{"formula": "rhombohedral WCd2MgO6", "sg": "R3", "case": "at 7.5 GPa", "xc": "PBEsol", "calculated energy gap [eV]": 2.62}
{"formula": "rhombohedral CrTiC2", "sg": "R3m", "xc": "WC", "calculated energy gap [eV]": 0.00}
{"formula": "AgAlS2", "sg": "P63/mmc", "xc": "r2SCAN", "calculated energy gap [eV]": 2.12, "experiment": "AgAlS2 (I-42d): band gap 3.19 eV (the energy of the direct band-edge exciton, at 300 K, by thermoreflectance spectroscopy, on a single crystal)"}
{"formula": "hexagonal In3N2As", "sg": "P6_3mc", "xc": "sX-LDA", "calculated energy gap [eV]": 0.00}
{"formula": "ZrMn2O6", "sg": "P-31m", "xc": "HSE06", "remark": "not the ground state", "calculated energy gap [eV]": 3.54}
{"formula": "YAl3O6", "sg": "R3", "case": "+2.25% uniaxial strain along [0001], other dimensions held", "xc": "HISS", "calculated energy gap [eV]": 8.14}
{"formula": "monoclinic ordered MgS0.5Se0.25Te0.25", "sg": "Cm", "xc": "HISS", "calculated energy gap [eV]": 3.26}
{"formula": "tetragonal ordered YRuGe0.5Si0.5", "sg": "P4mm", "case": "at 4 GPa", "xc": "HSEsol", "calculated energy gap [eV]": 0.00}
{"formula": "trigonal W2NiCoAs4", "sg": "P-3m1", "xc": "HSE06", "calculated energy gap [eV]": 0.00}
{"formula": "SrCaS2", "sg": "P4/mmm", "case": "+3% biaxial strain in the (001) plane", "xc": "r²SCANh", "calculated energy gap [eV]": 3.51}
{"formula": "tetragonal Sc2Co", "sg": "I4/mcm", "xc": "PBEsol", "calculated energy gap [eV]": 0.00}
{"formula": "Ruddlesden-Popper ZrBa2O4", "xc": "PBE0", "calculated energy gap [eV]": 5.36}
{"formula": "hexagonal Al3Zn2NiY3", "sg": "P-62m", "xc": "HSE06", "calculated energy gap [eV]": 0.00}
{"formula": "ZrNbW", "sg": "Imma", "xc": "HSE06", "calculated energy gap [eV]": 0.00}
{"formula": "orthorhombic FeSi4", "sg": "Fmmm", "xc": "HSE12", "calculated energy gap [eV]": 0.00}
{"formula": "hexagonal TlYSSe", "sg": "P-6m2", "case": "-3.6% uniaxial strain along [0001], other dimensions held", "xc": "N12", "calculated energy gap [eV]": 1.30}
{"formula": "Hf3Ti2In", "sg": "Cmmm", "case": "at 1.5 GPa", "xc": "HSE06", "calculated energy gap [eV]": 0.00}
{"formula": "orthorhombic TaMo2TiSi4", "sg": "Pmm2", "case": "-1.5% uniaxial strain along [010]", "xc": "LAK", "calculated energy gap [eV]": 0.00}
{"formula": "WRu2Si", "sg": "P4/mmm", "xc": "PBEsol+DMFT", "calculated energy gap [eV]": 0.00}
{"formula": "BaSr2Y4O9", "sg": "R3", "xc": "HSE06", "calculated energy gap [eV]": 5.15}
{"formula": "monoclinic MoW2TaP4", "sg": "C2", "xc": "r2SCAN", "calculated energy gap [eV]": 0.00}
{"formula": "monoclinic hafnium oxide", "xc": "LDA", "calculated energy gap [eV]": 3.97, "experiment": "band gap 5.7 eV (monoclinic)"}
{"formula": "GaAl3PAs3", "sg": "Cm", "case": "-1.5% biaxial strain in the (010) plane, other dimensions held", "xc": "LMBJ", "calculated energy gap [eV]": 2.04}
{"formula": "β-TaNO", "sg": "P2_1/c", "case": "+1.6% biaxial strain in the (010) plane", "xc": "r²SCAN+D3(BJ)-ATM+SOC", "calculated energy gap [eV]": 2.31, "experiment": "unstrained TaNO (P21/c): band gap 2.5 eV"}